Simulation summary

We ran AM05+U on NpF3 in P63/mmc and found that its magnetization M is 1.00 μB per atom.
We ran r2SCAN on CaY3Al8 in R3m (ε_biax = -2% in the (0001) plane) and found that its unit-cell edge length a is 5.464 angstrom, its unit-cell edge length c is 27.55 angstrom, its ρ_calc is 3.655 g/cc, its mean NN distance is 2.894 angstrom, its distance from aluminum to the closest atom in its first coordination shell is 2.723 angstrom and its longest Al bond length in the first coordination shell is 2.804 angstrom.
When LiCd2InSe4 in I-42m is calculated with r2SCAN, the calculated E_gap is 1.64 eV.
When RuF2Br2 in Cmmm is calculated with r2SCAN+rVV10 (remark: not the ground state; doubtful), the directional harmonic mean hole mass ⟨1/mh*⟩⁻¹ is 1.228 m_0.
When NbAs in I41md (+1.12% shear strain between [001] and [110]) is calculated with HISS, the calculated E_gap is 0.00 eV. When unstrained NbAs (I41md) is measured, the band gap is 0 eV (metallic, no gap).
When hexagonal perovskite BaNiO3 is calculated with vdW-DF3-opt2 (remark: doubtful), the directional harmonic mean hole mass ⟨1/mh*⟩⁻¹ is 2.186 m_0.
We ran PET-OMat-S (machine-learned potential) on IrCo4Ni3 in P3m1 and found that its elastic stiffness c44 is 84.91 GPa, its isotropic Poisson ratio (VRH) is 0.294, its longitudinal sound velocity vl (polycrystalline) is 5.656 km/s, its speed of sound (shear waves, polycrystal) is 3.057 km/s and its ΘD (elastic) is 449.5 K.
When Y2MnCo3 in R-3m is calculated with PET-OMat-S (machine-learned potential), the arithmetic mean of the Voigt and Reuss shear moduli is 39.11 GPa, the modulus of elasticity (Hill average) is 104.1 GPa, the elastic stiffness c11 is 155.9 GPa, the elastic stiffness c12 is 71.23 GPa, the elastic stiffness c13 is 71.62 GPa and the elastic stiffness c33 is 184.4 GPa.
We ran PBEsol on TiFe2In in P4/mmm (spins parallel) and found that its calculated E_gap is 0.00 eV.
We ran r2SCAN+D3(BJ) on ordered Sb2Se1.25S0.25Te1.5 in Cm (-1.5% [100] uniaxial strain) and found that its unit-cell edge length a is 39.20 angstrom, its length of lattice vector b is 4.152 angstrom, its unit-cell edge length c is 7.200 angstrom, its ρ_calc is 6.151 g/cc, its mean NN distance is 2.866 angstrom and its distance from selenium to the closest atom in its first coordination shell is 2.762 angstrom.
When Cu3AgO4 in P2 is calculated with PBEsol (remark: doubtful: the average over energy may be far from the value at the Fermi level itself, and can even change the other way), the DOS near EF (about ±0.4 eV) is 0.537 states/eV per atom.
When RuCo3Ag in R3m is calculated with MS1 (remark: doubtful: it includes the strain energy of another functional's geometry), the E_f is 0.20 eV per atom.
We ran r2SCAN on FeC4N6 in P42/mnm and found that its elastic stiffness c33 is 269.0 GPa, its elastic stiffness c44 is 20.74 GPa and its isotropic Poisson ratio (VRH) is 0.387.
We ran r2SCAN+D3(BJ) on C5H9NO3S in P1 (under 4.5 GPa pressure) (remark: doubtful: two programs disagree under rVV10) and found that its distance from oxygen to the closest atom in its first coordination shell is 1.067 angstrom.
When ZnMn2TiO6 in R3 (ε_biax = +0.75% in the (0001) plane) is calculated with revPBE0, the largest atomic spin magnetic moment is 4.341 Bohr magnetons.
We ran GFN1-xTB (tight binding) on TiPt2S2Se4 in P-3m1 (remark: doubtful: it relaxed to a cell whose proportions differ from the given one's by over 8%; without LO-TO splitting) and found that its ω_max(Γ) is 274 cm⁻¹.